Computed values

Calculations on BaCaSi4 in P2/m, No. 10 (+1% axial strain in the [010] direction) with DFT (PBE) yield an a-axis lattice constant of 5.195 Å, a cell parameter along the b axis of 4.043 Å, a cell length c of 6.848 Å, a calculated density of 3.346 g/cc, an average nearest-neighbor distance of 2.657 Å and a shortest Si nearest-neighbour distance of 2.394 Å. In the lab, MgSc2Ga2 (P4/mbm) shows a = 7.158, c = 3.917 Å (293 K, diffraction). With r2SCAN meta-GGA, we obtain for MgSc2Ga2 in P4/mbm an a-axis lattice constant of 7.194 Å, a cell length c of 3.843 Å, a calculated density of 4.236 g/cc, an average nearest-neighbor distance of 2.701 Å, a shortest Ga nearest-neighbour distance of 2.518 Å and a longest Ga–X distance (X = first-shell neighbor) of 2.904 Å. Calculations on PrNi2Cd2Al8 in Cmcm, No. 63 with DFT (PBE) yield an a-axis lattice constant of 9.171 Å, a cell parameter along the b axis of 10.45 Å and a cell length c of 9.226 Å. With r2SCAN+rVV10, we obtain for Ge4SSe3 in Pm, No. 6 (-1% axial strain in the [100] direction) an a-axis lattice constant of 4.475 Å, a cell parameter along the b axis of 3.769 Å, a cell length c of 10.88 Å, a calculated density of 5.061 g/cc, an average nearest-neighbor distance of 2.506 Å and a shortest Ge nearest-neighbour distance of 2.410 Å. Calculations on Ti2NbVO8 in Pmmm, No. 47 (under biaxial strain of -1% in the (001) plane) with DFT (PBE) yield an a-axis lattice constant of 2.947 Å, a cell parameter along the b axis of 6.540 Å, a cell length c of 6.675 Å, a calculated density of 4.743 g/cc, an average nearest-neighbor distance of 1.968 Å and a shortest Nb nearest-neighbour distance of 1.992 Å. With DFT (PBEsol), we obtain for W3MoSi8 in C2/m, No. 12 (-0.75% axial strain in the [010] direction) an a-axis lattice constant of 12.41 Å, a cell parameter along the b axis of 3.176 Å, a cell length c of 8.459 Å, a calculated density of 9.076 g/cc, an average nearest-neighbor distance of 2.592 Å and a shortest Si nearest-neighbour distance of 2.584 Å. Calculations on Sc4InN5 in I4/m, No. 87 (under biaxial strain of +1% in the (001) plane) with r2SCAN meta-GGA yield an a-axis lattice constant of 7.259 Å, a cell length c of 4.507 Å, a calculated density of 5.100 g/cc, an average nearest-neighbor distance of 2.226 Å, a shortest N nearest-neighbour distance of 2.220 Å and a longest N–X distance (X = first-shell neighbor) of 2.371 Å. With DFT (PBE), we obtain for SnGeN2 in I-42d, No. 122 (under an applied pressure of 3 GPa) an a-axis lattice constant of 5.583 Å, a cell length c of 7.381 Å, a calculated density of 6.333 g/cc, an average nearest-neighbor distance of 2.052 Å, a shortest Ge nearest-neighbour distance of 1.888 Å and a longest Ge–X distance (X = first-shell neighbor) of 1.888 Å. With DFT (PBE), we obtain for Bi2ScAlO6 in P4/mmm an a-axis lattice constant of 3.960 Å, a cell length c of 7.776 Å, a calculated density of 7.980 g/cc and an average nearest-neighbor distance of 2.080 Å. With DFT (PBEsol), we obtain for PdAuSn4Sb4 in C222, No. 21 (+1.2% axial strain in the [010] direction) an a-axis lattice constant of 6.409 Å, a cell parameter along the b axis of 11.93 Å, a cell length c of 6.497 Å, a calculated density of 8.459 g/cc, an average nearest-neighbor distance of 2.819 Å and a shortest Au nearest-neighbour distance of 2.895 Å. With DFT (PBE), we obtain for La2AlLuO6 in Pm, No. 6 an a-axis lattice constant of 5.863 Å, a cell parameter along the b axis of 3.857 Å, a cell length c of 7.963 Å, a calculated density of 5.679 g/cc, an average nearest-neighbor distance of 2.034 Å and a lattice parameter β (conventional cell) of 110.8 deg. With DFT (PBEsol), we obtain for Li7Mg in P-6m2, No. 187 (under biaxial strain of +1.6% in the (0001) plane) an a-axis lattice constant of 6.172 Å. Calculations on Ta2W2MoN5 in C2, No. 5 (under an applied pressure of 4 GPa) with DFT (PBEsol) yield an a-axis lattice constant of 6.384 Å, a cell parameter along the b axis of 4.971 Å, a cell length c of 6.411 Å, a calculated density of 14.62 g/cc, an average nearest-neighbor distance of 2.170 Å and a shortest N nearest-neighbour distance of 2.164 Å. With PBE+D3(BJ), we obtain for WMoSSe3 in P3m1, No. 156 (under biaxial strain of -0.75% in the (0001) plane) an a-axis lattice constant of 3.221 Å, a cell length c of 12.64 Å, a calculated density of 8.025 g/cc, an average nearest-neighbor distance of 2.485 Å, a shortest W nearest-neighbour distance of 2.414 Å and a longest W–X distance (X = first-shell neighbor) of 2.533 Å. With DFT (PBE), we obtain for Ga2AlN3 in P3m1 (at 6 GPa) an a-axis lattice constant of 3.155 Å, a cell length c of 15.35 Å, a calculated density of 5.229 g/cc, an average nearest-neighbor distance of 1.916 Å, a shortest Ga nearest-neighbour distance of 1.933 Å and a longest Ga–X distance (X = first-shell neighbor) of 1.963 Å. With DFT (PBE), we obtain for LuScAl2O6 in P21/c, No. 14 an a-axis lattice constant of 8.367 Å, a cell parameter along the b axis of 5.196 Å, a cell length c of 5.223 Å, a calculated density of 5.418 g/cc, an average nearest-neighbor distance of 1.858 Å and a lattice parameter β (conventional cell) of 93.25 deg.